Calculated properties

1. RuO4 [I-42m]: rVV10 average volume per atom 15 Å^3/atom
2. Bi1 Nb1 Ti2 [P4/mmm, no. 123]: PBEsol formation energy -0.2 eV per atom
3. Al2 Se6 Sr3 [I4/mmm, no. 139]: MACE-MPA-0 (machine-learned potential) average volume per atom 27 Å^3/atom
4. Co2MnNiB2 [Fmm2]: PBEsol net magnetization 0.8 μB per atom
5. alpha-PbO2-type titanium(IV) oxide: r2SCAN average volume per atom 10 Å^3/atom; vs observed: TiO2 (P42/mnm): volume = 10.41 Å³/atom (diffraction)
6. Ca1 La1 P4 Ru4 [Cmmm, no. 65]: r2SCAN calculated E_gap 0.0 eV
7. Hf4PdHg [P4/mmm]: r2SCAN (remark: without LO-TO splitting) ω_max(Γ) 165 cm-1
8. SnTe2 [R-3m], on the lattice of TiTe2: LDA electronic DOS in a window of about ±0.2 eV centered on the Fermi energy 0.657 states/eV per atom, avg. Fermi velocity vF 6.489 10⁵ m/s
9. zirconium monosulfide (ZrS) [P4/nmm, no. 129]: HSE06 electronic DOS in a window of about ±0.2 eV centered on the Fermi energy 0.506 states/eV per atom
10. CsCl-type RhGa: r2SCAN ρ_calc 10.59 g cm⁻³, ⟨dNN⟩ 2.601 angstrom, length of lattice vector a 3.003 angstrom, average of the 8 shortest interatomic distances from the Rh site 2.601 angstrom; vs observed: a = 3.01 Å (CsCl type)
11. Cl6 Hg1 Pb1 [R-3, no. 148]: r2SCAN ρ_calc 4.809 g cm⁻³, ⟨dNN⟩ 2.582 angstrom, length of lattice vector a 6.449 angstrom, length of lattice vector c 17.85 angstrom, average of the 6 shortest interatomic distances from the Pb site 2.568 angstrom
12. C4 Ge3 Ti1 [P3m1, no. 156]: r2SCAN formation energy 0.2 eV per atom
13. Ag2 Se1 Si1 Te2 [Cmc21, no. 36]: r2SCAN average volume per atom 28 Å^3/atom
14. Cd3 Hg1 S1 Se2 Te1 [Cm, no. 8]: r2SCAN average volume per atom 30 Å^3/atom
15. NiPt3As8 [R-3]: SevenNet-l3i5 (machine-learned potential) average volume per atom 18 Å^3/atom
16. CaSc2Se4 [I422]: PBEsol average volume per atom 26 Å^3/atom